{"formula": "intermetallic CoAl₂", "sg": "Fddd, no. 70", "xc": "BEEF-vdW", "density of electronic states g(E) within roughly 0.4 eV on either side of the Fermi level [states/eV per atom]": 0.657}
{"formula": "rutile-type ZrO₂", "xc": "DFT-PBEsol", "remark": "without LO-TO splitting", "highest phonon wavenumber at q = 0 (without LO–TO splitting) [cm^-1]": 769, "measured": "ZrO2 (monoclinic, P21/c): highest zone-centre phonon = 753 cm⁻¹ (powder, Raman spectroscopy)"}
{"formula": "CSe2", "sg": "P42/mnm", "xc": "HSE06+D3", "remark": "without LO-TO splitting", "highest phonon wavenumber at q = 0 (without LO–TO splitting) [cm^-1]": 1315}
{"formula": "Cu₂ZnGeS₃Te", "sg": "P1, no. 1", "case": "at 2 GPa", "xc": "DFT-HSE06", "maximum first-shell bond length around copper [Å]": 2.573, "change in cell volume [%]": -2.756}
{"formula": "Fe13Ga3", "sg": "Amm2", "xc": "PBEsol+DMFT", "computed electronic band gap [eV]": 0.0}
{"formula": "intermetallic LiTiIrSn", "sg": "F-43m, no. 216", "xc": "DFT (LDA)", "lowest ω_opt(Γ) (< 0 if imaginary) [cm^-1]": 176.0}
{"formula": "LaPtSbO₆", "sg": "P312, no. 149", "xc": "mTASK", "electron band mass [m_0]": 1.50}
{"formula": "NaTaF₆ (sodium tantalum fluoride)", "sg": "P4₂/mcm, no. 132", "xc": "SG4", "remark": "doubtful", "electron band mass [m_0]": 7.22}